monoclinic Nd₂MgTiO₆ (No. 14) | r2SCAN | cell volume per atom 11.9 Å³ per atom
hexagonal Ba₃AlSnF₅ (No. 186) | r2SCAN | cell volume per atom 22.6 Å³ per atom
6R-PbI₂ (No. 166) | rev-vdW-DF2 | cell volume per atom 42.8 Å³ per atom [experiment: volume = 41.84 Å³/atom (diffraction)]
ZnGe3AsF (Imma) | HSE06 | cell volume per atom 20.8 Å³ per atom
Y2GaTaO7 (Imma) | r²SCAN+rVV10 | cell volume per atom 11.9 Å³ per atom
rhombohedral NpPuAs₂ (No. 166) | r2SCAN | cell volume per atom 26.4 Å³ per atom
U2N2BrCl (P4mm) | r2SCAN | cell volume per atom 19.3 Å³ per atom
triclinic MgMo₃S₄ (No. 2) | r²SCAN+rVV10 | cell volume per atom 17.5 Å³ per atom